Computed values

formula, symmetry, case, functional, result, expt.
Hf₂SiSe, #194, -, PBEsol, net magnetization 0.00 Bohr magnetons per atom, -
Hf₃Nd₃PbSbO₁₄, #152, -, r2SCAN, K0 172 GPa, -
WMgSrBaN₄, #11, -, DD-r2SCANH with spin-orbit coupling, calculated bandgap 3.60 eV, -
phosphorus oxynitride, #76, -, "r2SCAN, Reuss's bound at 300 K", r2SCAN Reuss-averaged bulk modulus at 300 K 42.2 GPa, "PON (alloy, I-42d): bulk modulus = 71 GPa (X-ray diffraction in a diamond anvil cell to 48 GPa)"
cadmium diarsenide, #92, -, HSE06, calculated bandgap 1.53 eV, "CdAs2 (tetragonal, I4122): band gap = 1.0 eV"
silica, #19, -, "r2SCAN, averaged at 300 K, over all directions", average hole effective mass 5.45 m₀, -
boron monosulfide, #12, -, r2SCAN, K0 68 GPa, "BS (rhombohedral r-BS, R-3m): bulk modulus = 42.2 GPa (powder, 300 K, synchrotron X-ray diffraction in diamond anvil cell)"
GeIrS, P21/c, (100) surface, r2SCAN+rVV10, surface energy per unit area 1.05 J m-2, -